DFT-r2SCAN gives InGaN2 (P-4m2) a volume of 13 Å³ per atom.
optB88-vdW gives hexagonal TaMoSe$_2$Te$_2$ (P$\bar{6}$m2, No. 187) (uniaxial [1$\bar{1}$00] strain of -2.4%) a volume of 25 Å³ per atom.
DFT-PBE gives orthorhombic tungsten monoboride a volume of 11 Å³ per atom. Experiment gives WB (I41/amd) a volume of 10.27 Å³/atom (diffraction).
WC gives body-centered tetragonal zinc oxide a volume of 12 Å³ per atom. Measurements on ZnO (P63mc) find a volume of 11.80 Å³/atom (diffraction).
EAM (force field) predicts that bcc iron (Im$\bar{3}$m, No. 229) ((001)-plane biaxial strain: +3%) has a volume of 12 Å³ per atom. In experiments on unstrained Fe (Im-3m), the volume is 11.84 Å³/atom (diffraction).
DFT-PBEsol predicts that rhombohedral Sc$_2$Ni$_2$SnSe (R3m, No. 160) has a volume of 17 Å³ per atom.
MACE-MPA-0 (machine-learned potential) predicts that tetragonal HfZr$_2$CN$_2$ (I4mm, No. 107) ((001)-plane biaxial strain: +1.6%) has a volume of 13 Å³ per atom.
DFT-r2SCAN predicts that In3AlAs4 (Amm2) has a volume of 27 Å³ per atom.
MACE-MPA-0 (machine-learned potential) predicts that monoclinic Fe$_7$Co (P2/m, No. 10) (uniaxial [010] strain of -1%) has a volume of 12 Å³ per atom.
MACE-MPA-0 (machine-learned potential) predicts that monoclinic ZnAl$_2$ZrN$_4$ (Pm, No. 6) (at p = 9 GPa) has a volume of 12 Å³ per atom.
DFT-r2SCAN gives rhombohedral CsCd$_4$P$_3$ (R$\bar{3}$m, No. 166) a volume of 26 Å³ per atom.
DFT-PBE predicts that Mg15Pr6Fe8C (Fm-3m) has a volume of 21 Å³ per atom.
PET-OMat-S (machine-learned potential) predicts that tetragonal Hf$_3$SnO$_8$ (P$\bar{4}$m2, No. 115) (at p = 4 GPa) has a volume of 11 Å³ per atom.
DFT-PBE predicts that α-scandium has a volume of 25 Å³ per atom. In experiments on it, the volume is 25.00 Å³/atom (diffraction).
DFT-PBEsol gives CaHfPd7Hg3 (Pm) a volume of 18 Å³ per atom.
DFT-r2SCAN gives NiS (Fm-3m) a volume of 13 Å³ per atom. Measurements on NiS (R3m) find a volume of 13.96 Å³/atom (diffraction).
DFT-r2SCAN predicts that tetragonal niobium dioxide (I4$_1$/amd, No. 141) ((110)-plane biaxial strain: -1%) has a volume of 12 Å³ per atom. Experiment gives unstrained NbO2 (I41/a) a volume of 11.72 Å³/atom (diffraction).
DFT-PBE predicts that orthorhombic FeCoPtNi (Pmmm, No. 47) (at p = 6 GPa) has a volume of 12 Å³ per atom.
DFT-PBE gives InGaPAs (R3m) a volume of 25 Å³ per atom.
DFT-PBEsol predicts that cubic silver iodide (Fm$\bar{3}$m, No. 225) ((001)-plane biaxial strain: +0.8%) has a volume of 27 Å³ per atom. In the lab, unstrained AgI (P6mm) shows a volume of 34.45 Å³/atom (diffraction).
Tersoff (force field) gives orthorhombic ordered Si$_{0.5}$Ge$_{0.5}$ (Imm2, No. 44) ((001)-plane biaxial strain: +1%) a volume of 22 Å³ per atom.
PET-OMAD-S+D3(BJ) (machine-learned potential) predicts that cubic magnesium telluride (Fm$\bar{3}$m, No. 225) (uniaxial [111] strain of -2%) has a volume of 24 Å³ per atom. As measured, unstrained MgTe (P63mc) has a volume of 33.00 Å³/atom (diffraction).
MACE-MPA-0 (machine-learned potential) gives Li2TaNbO6 (P4/m) (at 6 GPa) a volume of 11 Å³ per atom.
DFT-PBEsol gives orthorhombic Co$_3$NiSi$_8$ (Pmmm, No. 47) a volume of 13 Å³ per atom.